DFT results

trilithium arsenide (space group P6/mmm, no. 191)
functional: GGA-PBE
elastic constant C33: 73.38 GPa
elastic constant C44: 2.06 GPa
Poisson's ratio (Hill average): 0.291

Mg2PBr (space group R3m, no. 160)
functional: vdW-DF-cx
elastic constant C33: 34.23 GPa
elastic constant C44: 6.40 GPa
Poisson's ratio (Hill average): 0.348

strontium nitride fluoride (space group R-3m, no. 166)
functional: GGA-PBE
elastic constant C33: 84.17 GPa
elastic constant C44: 24.06 GPa
Poisson's ratio (Hill average): 0.251
longitudinal speed of sound in a polycrystal: 4.687 km/s
transverse speed of sound in a polycrystal: 2.703 km/s
elastic Debye temperature: 332.1 K

hcp elemental rhodium
functional: GGA-PBE
elastic constant C33: 429.9 GPa
elastic constant C44: 72.23 GPa
Poisson's ratio (Hill average): 0.322
longitudinal speed of sound in a polycrystal: 5.681 km/s
transverse speed of sound in a polycrystal: 2.914 km/s
elastic Debye temperature: 401.3 K
experiment: Rh (Fm-3m): longitudinal speed of sound = 6 km/s, transverse speed of sound = 3.64 km/s, Debye temperature = 512 K (compiled low-temperature limit); Rh (fcc, Fm-3m): Poisson's ratio = 0.26 (293 K)

HfSSe (space group P3m1, no. 156)
functional: PBE+D3(BJ)
elastic constant C33: 44.69 GPa
elastic constant C44: 12.77 GPa

Mo2SeTe3 (space group P3m1, no. 156)
functional: rVV10
elastic constant C33: 51.68 GPa
elastic constant C44: 15.36 GPa
Poisson's ratio (Hill average): 0.234

CsRbCl2 (space group P-3m1, no. 164)
functional: GGA-PBEsol
elastic constant C33: 30.25 GPa
elastic constant C44: 9.96 GPa

Cu2ScGaO4 (space group P-3m1, no. 164)
functional: BLYP
elastic constant C33: 380.0 GPa
elastic constant C44: 27.94 GPa
Poisson's ratio (Hill average): 0.328
longitudinal speed of sound in a polycrystal: 6.213 km/s
transverse speed of sound in a polycrystal: 3.144 km/s
elastic Debye temperature: 449.1 K

indium(II) telluride (space group P6_3/mmc, no. 194)
functional: PBE+D3(BJ)
elastic constant C33: 35.92 GPa
elastic constant C44: 9.25 GPa
Poisson's ratio (Hill average): 0.265

KMgSb (space group P4/nmm, no. 129)
functional: GGA-PBE
elastic constant C33: 33.59 GPa
elastic constant C44: 11.32 GPa
Poisson's ratio (Hill average): 0.235
longitudinal speed of sound in a polycrystal: 3.646 km/s
transverse speed of sound in a polycrystal: 2.144 km/s
elastic Debye temperature: 221.5 K

GeSi3 (space group R3m)
functional: GGA-PBE
elastic constant C33: 177.1 GPa
elastic constant C44: 54.02 GPa

alpha-GeTe (space group R3m)
functional: GGA-PBEsol
elastic constant C33: 72.14 GPa
elastic constant C44: 52.70 GPa
Poisson's ratio (Hill average): 0.211
longitudinal speed of sound in a polycrystal: 4.063 km/s
transverse speed of sound in a polycrystal: 2.460 km/s
elastic Debye temperature: 270.8 K
experiment: Poisson's ratio = 0.25 (rhombohedral, ceramic, 300 K, derived from ultrasonic sound velocities), longitudinal speed of sound = 3437 m/s, transverse speed of sound = 1.959 km/s (rhombohedral, ceramic, 300 K, ultrasonic flaw detector), Debye temperature = 166 K (calorimetric, low-temperature limit)